DFT results

1. KLiMnSe2 (space group I-4m2): r2SCAN with spin-orbit coupling in second variation orbital moment of the most magnetic atom in r2SCAN 0.013 μB
2. Ba4PtN2 (space group P2/m): r2SCAN+rVV10 density 6.26 g/cm³, cohesive energy 4.17 eV/atom, states at Fermi level 0.077 per eV per atom
3. LiLuGeO4 (space group P2/c): DFT-r2SCAN magnetic moment 0.0 μB per atom
4. Gd10Mg4Zn5 (space group I4/m): DFT-r2SCAN density 6.78 g/cm³, energy above competing phases 72 meV/atom, cohesive energy 3.02 eV/atom, states at Fermi level 0.73 per eV per atom
5. LiGaGe (space group F-43m): DFT-r2SCAN formation energy -0.3 eV per atom
6. U2TaC3 (space group P6_3/mmc): DFT-r2SCAN density 14.25 g/cm³, energy above competing phases 111 meV/atom, cohesive energy 7.33 eV/atom, states at Fermi level 0.62 per eV per atom
7. Ba2MnReO6 (space group R-3m): DFT-r2SCAN largest atomic moment 4.05 μB, magnetisation 0.17 T, size of the spin polarisation at Fermi level 100 %; vs experiment: Ba2MnReO6 (Fm-3m): saturation moment per atom 0.391 μB
8. KMgP (space group P4/nmm): DFT-r2SCAN magnetic moment 0.0 μB per atom
9. CsAgCl3 (space group I4/mmm): DFT-PBE density 3.82 g/cm³, energy above competing phases -64 meV/atom, cohesive energy 2.64 eV/atom, states at Fermi level 0.13 per eV per atom
10. Hf4Mn5Fe3 (space group Amm2): DFT-r2SCAN volume 15 Å³ per atom
11. rubidium tetrafluoromanganate(II) (space group I-42m): r2SCAN+U density 2.65 g/cm³, energy above competing phases 181 meV/atom; vs experiment: Rb2MnF4 (K2NiF4 type, I4/mmm): density 3.987 g/cm³ (X-ray density)
12. vanadium dioxide(M1): r2SCAN+U+rVV10 fit to orders magnon bandwidth by the fit to orders 103 meV, Curie-Weiss temperature by the fit to orders 107 K, spin-wave stiffness by the fit to orders 100 meV Å²; vs experiment: Curie-Weiss temperature -720 K
13. LiH2PO4·H2O (space group P21): r2SCAN+D4 formation energy -1.7 eV per atom
14. α″-Fe8N, transition: Curie: r2SCAN linear response, Monte Carlo Curie temperature by linear response 1697 K; vs experiment: Curie temperature 810 K
15. Mn4Fe2GaGe (space group P-4m2): DFT-r2SCAN magnetic moment 0.3 μB per atom
16. Zr5Ta3C8 (space group R-3m): DFT-PBE density 9.27 g/cm³, cohesive energy 8.19 eV/atom, states at Fermi level 0.28 per eV per atom